Computed values

crystal, symmetry, system, method, remark, result, observed
ordered Sc0.5In0.5N, No. 129, "(001) biaxial strain, ε = -0.75%", TPSSh, -, calculated band gap Eg 1.2 eV, -
Heusler LuPd2Sn, -, -, r2SCAN, -, lattice parameter a 6.665 Å; theoretical density 11.36 g/cm^3; average nearest-neighbor distance ⟨dNN⟩ 2.886 Å; minimum first-shell coordination distance d_min of Sn 2.886 Å; maximum distance from Sn to its first-shell neighbors 2.886 Å, a = 6.644 Å (powder X-ray diffraction)
Li5CuO4 (lithium copper oxide), No. 12, "(100) biaxial strain, ε = -1%", PBEsol+DMFT, -, maximum long-time d-shell magnetic moment in the paramagnetic phase 0.028 μB; maximum instantaneous local moment of a d shell 0.817 μB, -
KNaSb2O4, C2, -, PBEsol, -, static dielectric constant ε0 10, -
ordered Na0.5K0.5TlBr2, No. 65, -, MS1, -, "E_mix (ref. NaTl3Br4 and NaK3Br4, both Cmmm) -0.210 meV atom⁻¹", -
CsPtO6I, P312, -, WC, doubtful, hole conductivity effective mass (directional harmonic mean) 3.314 m_e, -
zinc blende strontia, -, -, WC, -, atomic volume 21 Å³ per atom, "SrO (Fm-3m): volume = 17.19 Å³/atom (298 K, diffraction)"
MgPd2As (magnesium palladium arsenide), No. 225, -, r2SCAN, -, electronic density of states near the Fermi level (within about 0.2 eV) 0.388 states/eV per atom; mean Fermi speed 5.967 10⁵ m/s, -
Ba2Sn3O8 (barium tin oxide), No. 12, "(001) biaxial strain, ε = -1.5%", HISS, -, calculated band gap Eg 5.0 eV, -
LiPbTeF, No. 129, pressure: 6 GPa, PBEsol, doubtful, static dielectric constant ε0 29, -
α-cobalt, No. 194, "ε_[1-100] = +1%, uniaxial", PBEsol, -, mean transverse strain ε_trans -0.261 %, -
ordered LiIn0.5Ga0.5Se2, No. 82, "ε_[001] = +1%, uniaxial", r2SCAN, -, total energy per atom referenced to zero strain 0.206 meV atom⁻¹; uniaxial stress σ (positive in tension) 0.270 GPa, -